First-principles data

1. rhombohedral As2Ga6InP5 (R3m), [11-20] axis strained uniaxially by -2.25%: HSE06 a-axis lattice constant 3.944 Å, lattice constant c 68.22 Å, density ρ 4.611 g/cm^3, average nearest-neighbor distance 2.391 Å, distance from arsenic to the closest atom in its first coordination shell 2.416 Å, maximum first-shell bond length around arsenic 2.527 Å
2. tetragonal SeTa2 (P4/nmm), biaxial ε_∥ = +3%, (001) plane: r2SCAN+D3(BJ) a-axis lattice constant 3.464 Å, lattice constant c 9.724 Å, density ρ 12.54 g/cm^3, average nearest-neighbor distance 2.731 Å, distance from selenium to the closest atom in its first coordination shell 2.712 Å, maximum first-shell bond length around selenium 2.771 Å; vs measured: unstrained SeTa2 (P4/nmm): a = 3.375, c = 9.832 Å (diffraction)